Calculated properties

| Compound | Symmetry | Method | V/N [Å³/atom] | experiment |
|---|---|---|---|---|
| Co15Ni2Pb | Cmcm | r2SCAN meta-GGA | 12.0 | - |
| La4O6Sr | Cmcm | r2SCAN meta-GGA | 17.3 | - |
| Lu2Si2O7 | C2/m | r2SCAN meta-GGA | 12.6 | volume 12.51 Å³/atom (293 K, diffraction) |
| MnFe2Al2 | Cmmm | r2SCAN meta-GGA | 13.1 | - |
| N2ScTi | R-3m | r2SCAN meta-GGA | 10.3 | - |
| C4H4O4N4 | Pna2_1 | r2SCAN+rVV10 | 9.9 | volume 10.91 Å³/atom (293 K, diffraction) |
| As6S5 | P1 | r2SCAN+rVV10 | 25.7 | - |
| AgI4Tl3 | Pmmn | r2SCAN+rVV10 | 36.6 | - |